First-principles data

rhombohedral ordered Hg0.5Zn0.5Se0.5Te0.5 (#160)
functional: PBEsol
volume: 28.3 Å³ per atom

BaNiS2 (P4/nmm)
functional: WC
volume: 20.8 Å³ per atom
experiment: volume = 21.82 Å³/atom (diffraction)

cubic molybdenum (Mo) (#229)
functional: AM05
volume: 15.4 Å³ per atom
experiment: volume = 15.58 Å³/atom (diffraction)

monoclinic NbWGe2Si2 (#8), biaxially strained by +1% in the (001) plane
functional: SevenNet-l3i5 (machine-learned potential)
volume: 15.0 Å³ per atom

hexagonal ordered W0.25Mo0.75Se2 (#187)
functional: PBE+D3(BJ)
volume: 19.8 Å³ per atom

rock-salt titanium(III) nitride (#225)
functional: WC
volume: 9.3 Å³ per atom
experiment: volume = 9.49 Å³/atom (diffraction)

orthorhombic ordered ZnSe0.5Te0.5 (#31)
functional: Stillinger-Weber (force field)
volume: 25.6 Å³ per atom

orthorhombic RbVMnO6 (#74)
functional: PET-OMat-S (machine-learned potential)
volume: 13.8 Å³ per atom

Hf3ZrO8 (P-42m), -1% biaxial strain in the (001) plane
functional: PET-MAD-S 1.6 (machine-learned potential)
volume: 11.0 Å³ per atom

PtPd2NiSi4 (Pm)
functional: r2SCAN
volume: 14.2 Å³ per atom

BeZn3S4 (P3m1)
functional: PBEsol
volume: 18.0 Å³ per atom

tetragonal yttrium sesquioxide (Y2O3) (#132)
functional: r2SCAN
volume: 16.0 Å³ per atom
experiment: Y2O3 (Ia-3): volume = 14.90 Å³/atom (295 K, diffraction)

monoclinic AgAlMo2O8 (#3), biaxially strained by -4.5% in the (001) plane
functional: MACE-MPA-0 (machine-learned potential)
volume: 11.2 Å³ per atom

cubic Ag2PtSn (#216)
functional: MACE-MPA-0 (machine-learned potential)
volume: 18.3 Å³ per atom

orthorhombic Mo5Ni (#65), pressurized to 7.5 GPa
functional: PBE
volume: 14.7 Å³ per atom

orthorhombic HfMoGe2 (#71)
functional: PBE
volume: 17.3 Å³ per atom

orthorhombic ordered NiGe0.5Si0.5 (#31)
functional: PET-MAD-S 1.6 (machine-learned potential)
volume: 12.6 Å³ per atom

Mo2GaC MAX phase (#194)
functional: PET-OMAD-S (machine-learned potential)
volume: 13.0 Å³ per atom

Sc2GaAlO6 (P-6m2), -2.4% biaxial strain in the (0001) plane
functional: PBEsol
volume: 10.4 Å³ per atom

monoclinic PdNiGe2 (#11)
functional: PBEsol
volume: 14.5 Å³ per atom

orthorhombic WMoCSi (#25), biaxially strained by +0.5% in the (100) plane
functional: LDA
volume: 12.5 Å³ per atom

rhombohedral PbCdTe2 (#166)
functional: PET-MAD-S 1.6 (machine-learned potential)
volume: 31.5 Å³ per atom

Cu2Sb-type dimanganese antimonide
functional: PBE
volume: 16.4 Å³ per atom
experiment: volume = 18.17 Å³/atom (diffraction)

marcasite ferrous disulfide, biaxially strained by +2% in the (001) plane
functional: PBE
volume: 14.0 Å³ per atom
experiment: unstrained FeS2 (Pnnm): volume = 13.61 Å³/atom (diffraction)

hexagonal K10N3I (#187), [0001] axis strained uniaxially by +2.4%
functional: PBEsol
volume: 36.8 Å³ per atom

In2Ga2SeTe3 (Fmm2), +3% biaxial strain in the (100) plane
functional: PBE
volume: 31.7 Å³ per atom

tetragonal Pb3STe2 (#139), [001] axis strained uniaxially by +2.4%
functional: PBE
volume: 33.8 Å³ per atom

L12 LuAl3
functional: LDA
volume: 17.3 Å³ per atom

hexagonal cadmium monosulfide, biaxially strained by -1.2% in the (11-20) plane
functional: CHGNet 0.3.0 (machine-learned potential)
volume: 26.1 Å³ per atom
experiment: unstrained CdS (P63mc): volume = 25.12 Å³/atom (diffraction)

monoclinic Pb4SnSe3Te2 (#8)
functional: GFN1-xTB (tight binding)
volume: 26.8 Å³ per atom

cubic Sr2HfPbO6 (#225), pressurized to 4.5 GPa
functional: PBEsol
volume: 14.0 Å³ per atom

orthorhombic NbWSe4 (#65)
functional: MACE-MPA-0 (machine-learned potential)
volume: 22.7 Å³ per atom